Formula  Space group  System  Theory  Remark  Result  observed
RbTlGeCl5Br  Imm2  -  rev-vdW-DF2  -  calculated band gap 1.08 eV  -
monoclinic CoCuLaLi  C2  -  PBEsol  -  volume 18.1 Å³/atom  -
rhombohedral Cu4P2Sr  R-3m  on the lattice of BaCu4P2  r2SCAN  without LO-TO splitting  highest zone-center phonon 266 cm-1  -
monoclinic HgSSeZn  Cc  -  r2SCAN  -  formation energy -0.57 eV/atom  -
LuScTe  P4/nmm  -  MACE-MPA-0 (machine-learned potential)  -  bulk modulus 76 GPa  -
Hg4ZnS5  I-4m2  +1% uniaxial strain along [100], other dimensions held  r2SCAN  without LO-TO splitting  highest zone-center phonon 278 cm-1  -
orthorhombic CdSeTe3Zn3  Amm2  -  M08-HX  -  calculated smallest direct gap 4.248 eV  -
orthorhombic Mg5Pd3Zn3Zr  Imm2  -  vdW-DF-cx  doubtful: it includes the strain energy of another functional's geometry  formation energy -0.39 eV/atom  -
ZnY4Se7  Cm  -  GW (G₀W₀@PBEsol)  -  calculated smallest direct gap 1.864 eV  -
LiGa2Ge  P4/mmm  -  r2SCAN  -  elastic constant C33 93.21 GPa; elastic constant C44 15.94 GPa; Drude plasma energy (mean over directions) 9.622 eV; Drude plasma energy (in the basal plane) 9.173 eV; Drude plasma energy (along c) 10.46 eV; resistivity times mean free path, ρλ (mean over directions) 7.750 10⁻¹⁶ Ω m²  -
BaSb2Te4  R-3m  -  rVV10  -  elastic constant C33 48.15 GPa; elastic constant C44 28.43 GPa; Poisson's ratio (Hill average) 0.267  -
hexagonal CuPt2  P63/mmc  -  PBEsol  -  calculated band gap 0.00 eV  -
Ga2Al2PSb3  Pmm2  -  PET-MAD-S 1.6 (machine-learned potential)  -  formation energy -0.30 eV/atom  -
LiHfIrGe  F-43m  on the lattice of LiHfIrSi  r2SCAN  -  mean distance to the nearest neighbour 2.659 Å; mean distance from the Ge site to its 8 nearest neighbours 2.659 Å  -
orthorhombic AlB2InP4  Pmm2  -  r2SCAN  -  calculated band gap 0.68 eV  -
monoclinic AlGa3NP3  Pm  -  r2SCAN  -  hole mass (harmonic mean over directions) 0.310 m_e; energy of mixing from Ga3AlP4 and Ga3AlN4 in the Pm structure 132.4 meV/atom  -
monoclinic BrClGe  C2/m  at 1 GPa  rVV10  -  volume 27.1 Å³/atom  -
orthorhombic tin telluride (SnTe)  Pnma  at 2 GPa  rVV10  -  volume 31.8 Å³/atom  SnTe (Fm-3m) at ambient pressure: volume 31.11 Å³/atom (diffraction)
tetragonal Br6InSeTl  I-4  -  PET-MAD-S 1.6 (machine-learned potential)  -  volume 31.6 Å³/atom  -
tetragonal Hg2SSe  P-4m2  -  PBEsol  without LO-TO splitting  highest zone-center phonon 253 cm-1  -
CdAlPSe  R3m  -  PET-OMat-S (machine-learned potential)  -  volume 24.6 Å³/atom  -
triclinic BaLaNbO6Zn  P1  -  HSE06  -  bulk modulus 142 GPa  -
monoclinic AsMoP  C2/m  -  PET-MAD-S 1.6 (machine-learned potential)  -  volume 16.0 Å³/atom  -
cubic CuPd2Zn  Fm-3m  -  MN15-L  -  density of states within about 0.2 eV of the Fermi level 0.160 states/eV per atom; mean Fermi velocity 10.32 10⁵ m/s  -